First-principles data

- zinc metavanadate (space group C2/m), lattice parameters set to CdV2O6 values: PBEsol calculated direct gap Eg,dir 2.325 eV [measured: unstrained ZnV2O6 (C2/m): smallest direct gap = 2.6 eV (powder, diffuse reflectance)]
- ZrPt6Ag (space group P4/mmm), +1.2% biaxial strain in the (001) plane: MS-PBEl calculated energy gap 0.00 eV
- SrCaNb2O6 (space group Pmn21), +2.25% [010] uniaxial strain: HSE06 N(E) within ~0.4 eV of EF 0.232 states/eV per atom
- CoAu6In2 (space group C2/m): r2SCAN N(E) within ~0.2 eV of EF 0.294 states/eV per atom, DOS spin polarization near EF -6.72 %, maximum site-projected spin moment 1.937 Bohr magnetons
- HfTiZr2O2 (space group Cm): LDA (remark: doubtful: it includes the strain energy of another functional's geometry) energy relative to the Pm ordering with 46% unlike pairs -4.659 meV atom⁻¹
- Fe2NiAl3 (space group P4/mmm): rSCAN N(E) within ~0.2 eV of EF 0.719 states/eV per atom, DOS spin polarization near EF -65.37 %, maximum site-projected spin moment 0.579 Bohr magnetons
- Ta3Mo4 (space group I4/mmm): PBEsol second-order elastic constant C33 430.4 GPa, second-order elastic constant C44 82.65 GPa, Voigt-Reuss-Hill Poisson ratio ν_VRH 0.320, longitudinal sound speed in the polycrystalline material 5.357 km/s, aggregate shear-wave velocity VS 2.754 km/s, θD from the mean sound velocity 363.0 K
- Ge2S3H2 (space group R-3), (0001) in-plane biaxial strain of -1.5%: GW (G0W0@r2SCAN) calculated energy gap 4.50 eV